Computed values

According to revPBE, C15 HfZn₂ in Fd3̄m (under biaxial strain of +0.8% in the (001) plane) has a DOS near EF (about ±0.2 eV) of 1.147 states/eV per atom, a strain-induced change in total energy of 1.312 meV per atom and a mean in-plane normal stress in the tension-positive convention of 1.520 GPa. According to PBEsol, hexagonal TaP₂ (tantalum diphosphide) in P6/mmm has a DOS near EF (about ±0.2 eV) of 0.620 states/eV per atom, a mean magnitude of the group velocity on the Fermi surface of 7.131 10⁵ m/s, a direction-averaged Drude plasma frequency of 9.356 eV, an unscreened plasma energy in the basal plane of 9.134 eV, an ωp ∥ c of 9.786 eV and a ⟨ρλ⟩ (orientational average) of 5.358 10⁻¹⁶ Ω m². At the WC+SOC level, TiAl2Ru3 in P4/mmm shows a DOS near EF (about ±0.2 eV) of 0.663 states/eV per atom. According to PBE, cubic TaWTiRu in F4̄3m (in the unit cell of TaWMoRu) has a DOS near EF (about ±0.2 eV) of 0.555 states/eV per atom and a mean magnitude of the group velocity on the Fermi surface of 4.637 10⁵ m/s. According to RPBE, trigonal AuCuGe₂ in P3̄m1 has a DOS near EF (about ±0.2 eV) of 0.329 states/eV per atom and a mean magnitude of the group velocity on the Fermi surface of 10.20 10⁵ m/s. At the r2SCAN level, IrCu2 in I4/mmm shows a DOS near EF (about ±0.2 eV) of 0.830 states/eV per atom, a mean magnitude of the group velocity on the Fermi surface of 3.939 10⁵ m/s, a direction-averaged Drude plasma frequency of 6.688 eV, an unscreened plasma energy in the basal plane of 7.752 eV, an ωp ∥ c of 3.741 eV and a ⟨ρλ⟩ (orientational average) of 6.963 10⁻¹⁶ Ω m². According to LDA, L12 scandium trialuminide (at 15 GPa) has a DOS near EF (about ±0.2 eV) of 0.268 states/eV per atom and a mean magnitude of the group velocity on the Fermi surface of 8.427 10⁵ m/s. According to PBE, tetragonal W₂RuCu in I4/mmm has a DOS near EF (about ±0.2 eV) of 0.847 states/eV per atom and a mean magnitude of the group velocity on the Fermi surface of 3.309 10⁵ m/s. As measured, CoSi2 (Fm-3m) at ambient pressure has a plasma energy of 5.8 eV (optical). At the PBEsol level, CaF2-type cobalt disilicide (at 20 GPa) shows a DOS near EF (about ±0.2 eV) of 0.307 states/eV per atom, a mean magnitude of the group velocity on the Fermi surface of 8.005 10⁵ m/s, a direction-averaged Drude plasma frequency of 6.822 eV and a ⟨ρλ⟩ (orientational average) of 8.770 10⁻¹⁶ Ω m². At the PBEsol level, cubic SnGe in F4̄3m (under biaxial strain of -1.6% in the (001) plane) shows a DOS near EF (about ±0.2 eV) of 0.043 states/eV per atom, an isotropic shear modulus μ (Hill approximation) of 31.14 GPa, a VRH Young's modulus of 79.16 GPa, a strain-induced change in total energy of 4.397 meV per atom, a mean in-plane normal stress in the tension-positive convention of -1.480 GPa and a Poisson's ratio νH in the Hill approximation of 0.271. At the r2SCAN level, fluorite-type PtSn₂ in Fm3̄m (uniaxial strain ∥ [111]: +3%) shows a DOS near EF (about ±0.2 eV) of 0.324 states/eV per atom, a mean magnitude of the group velocity on the Fermi surface of 9.024 10⁵ m/s, a direction-averaged Drude plasma frequency of 5.888 eV, an unscreened plasma energy in the basal plane of 5.855 eV, an ωp ∥ c of 5.954 eV and a ⟨ρλ⟩ (orientational average) of 14.37 10⁻¹⁶ Ω m². Experimentally, unstrained In (I4/mmm) has a plasma energy of 10.9 eV (unrestricted Drude plus two-Lorentz fit). At the PBEsol level, bct indium (uniaxial strain ∥ [100]: +2%) shows a DOS near EF (about ±0.2 eV) of 0.444 states/eV per atom, a mean magnitude of the group velocity on the Fermi surface of 15.02 10⁵ m/s, a direction-averaged Drude plasma frequency of 10.78 eV, a ⟨ρλ⟩ (orientational average) of 6.847 10⁻¹⁶ Ω m² and a uniaxial stress (tension positive) of 0.131 GPa. At the AM05 level, phi-AgIn₂ in I4/mcm (under biaxial strain of -0.5% in the (001) plane) shows a DOS near EF (about ±0.2 eV) of 0.389 states/eV per atom. At the PBEsol level, hexagonal LaPt₅ in P6/mmm (in the unit cell of LaZn₅) shows a DOS near EF (about ±0.2 eV) of 0.725 states/eV per atom, a direction-averaged Drude plasma frequency of 5.205 eV, an unscreened plasma energy in the basal plane of 4.350 eV, an ωp ∥ c of 6.590 eV, a ⟨ρλ⟩ (orientational average) of 9.710 10⁻¹⁶ Ω m² and an in-plane ρλ product of 13.37 10⁻¹⁶ Ω m². According to PBEsol, rhombohedral HfTaVC₂ in R3m has a DOS near EF (about ±0.2 eV) of 0.401 states/eV per atom, a direction-averaged Drude plasma frequency of 2.648 eV, an unscreened plasma energy in the basal plane of 2.670 eV, an ωp ∥ c of 2.606 eV, a ⟨ρλ⟩ (orientational average) of 20.23 10⁻¹⁶ Ω m² and an in-plane ρλ product of 19.41 10⁻¹⁶ Ω m². At the PBE level, C40 TaSi2 in P6222 shows a DOS near EF (about ±0.2 eV) of 0.362 states/eV per atom. According to r2SCAN, TiP-type zirconium monoarsenide in P6₃/mmc (at 8 GPa) has a DOS near EF (about ±0.2 eV) of 0.291 states/eV per atom. According to PBEsol, hexagonal AuAg₂Pd in P6̄m2 (in the unit cell of AuAg₂In) (remark: doubtful) has a DOS near EF (about ±0.2 eV) of 0.374 states/eV per atom and a mean magnitude of the group velocity on the Fermi surface of 8.849 10⁵ m/s. According to rev-vdW-DF2, rock-salt ZrC in Fm-3m has a DOS near EF (about ±0.2 eV) of 0.152 states/eV per atom and a mean magnitude of the group velocity on the Fermi surface of 5.658 10⁵ m/s. According to PBE, Nb (niobium) (at 3 GPa) has a DOS near EF (about ±0.2 eV) of 1.523 states/eV per atom and a mean magnitude of the group velocity on the Fermi surface of 5.597 10⁵ m/s. According to LDA, hexagonal TaV₂N₃ in P6̄m2 (remark: doubtful) has a DOS near EF (about ±0.2 eV) of 0.133 states/eV per atom. According to PBE, hcp yttrium in P6₃/mmc has a DOS near EF (about ±0.2 eV) of 1.991 states/eV per atom and a mean magnitude of the group velocity on the Fermi surface of 2.565 10⁵ m/s. As measured, unstrained TiN (Fm-3m) has a plasma energy of 7 eV. At the RPBE level, TiN (titanium nitride) (uniaxial strain ∥ [111]: +2.4%) shows a DOS near EF (about ±0.2 eV) of 0.413 states/eV per atom, a mean magnitude of the group velocity on the Fermi surface of 7.122 10⁵ m/s, a direction-averaged Drude plasma frequency of 7.780 eV, an unscreened plasma energy in the basal plane of 7.886 eV, an ωp ∥ c of 7.564 eV and a ⟨ρλ⟩ (orientational average) of 5.991 10⁻¹⁶ Ω m². At the AM05+SOC level, B2 MgLa in Pm-3m (-2% uniaxial strain along [001]) shows a DOS near EF (about ±0.2 eV) of 0.994 states/eV per atom and a mean magnitude of the group velocity on the Fermi surface of 3.670 10⁵ m/s. At the r2SCAN level, hexagonal TiZr₂NbN₄ in P6̄m2 shows a DOS near EF (about ±0.2 eV) of 0.404 states/eV per atom, an isotropic shear modulus μ (Hill approximation) of 148.3 GPa, a VRH Young's modulus of 378.0 GPa, an elastic tensor component C11 of 516.1 GPa, an elastic tensor component C12 of 163.0 GPa and an elastic tensor component C13 of 142.6 GPa. At the WC level, SrAl4 in I4/mmm (on the lattice of SrGa4) shows a DOS near EF (about ±0.2 eV) of 0.263 states/eV per atom. At the LDA level, trigonal TiMo₂ in P3̄m1 shows a DOS near EF (about ±0.2 eV) of 0.985 states/eV per atom, a mean magnitude of the group velocity on the Fermi surface of 4.155 10⁵ m/s, an isotropic shear modulus μ (Hill approximation) of 75.15 GPa, a VRH Young's modulus of 203.2 GPa, an elastic tensor component C11 of 329.0 GPa and an elastic tensor component C12 of 171.1 GPa. According to rSCAN, L12 Pd3Ti in Pm-3m (remark: doubtful) has a DOS near EF (about ±0.2 eV) of 0.332 states/eV per atom. At the PBEsol level, trigonal HfWCN in P3m1 shows a DOS near EF (about ±0.2 eV) of 0.364 states/eV per atom, a mean magnitude of the group velocity on the Fermi surface of 3.665 10⁵ m/s, an isotropic shear modulus μ (Hill approximation) of 195.9 GPa, a VRH Young's modulus of 485.6 GPa, an elastic tensor component C11 of 567.0 GPa and an elastic tensor component C12 of 200.2 GPa. At the PBE level, zinc-blende tantalum nitride shows a DOS near EF (about ±0.2 eV) of 0.666 states/eV per atom, a mean magnitude of the group velocity on the Fermi surface of 3.968 10⁵ m/s and an energy per atom referenced to the WC-type structure of 480.2 meV per atom. Experiment gives NbB2 (P6/mmm) a Young's modulus of 637 GPa (ε, AlB2 type). According to PBEsol, hexagonal niobium diboride has a DOS near EF (about ±0.2 eV) of 0.326 states/eV per atom, a mean magnitude of the group velocity on the Fermi surface of 8.357 10⁵ m/s, an isotropic shear modulus μ (Hill approximation) of 217.5 GPa, a VRH Young's modulus of 526.5 GPa, an elastic tensor component C11 of 614.6 GPa and an elastic tensor component C12 of 130.6 GPa. According to PBEsol, WTaN2 in P3m1 has a DOS near EF (about ±0.2 eV) of 0.779 states/eV per atom, a mean magnitude of the group velocity on the Fermi surface of 2.578 10⁵ m/s, a direction-averaged Drude plasma frequency of 4.148 eV, an unscreened plasma energy in the basal plane of 4.378 eV, an ωp ∥ c of 3.644 eV and a ⟨ρλ⟩ (orientational average) of 9.297 10⁻¹⁶ Ω m².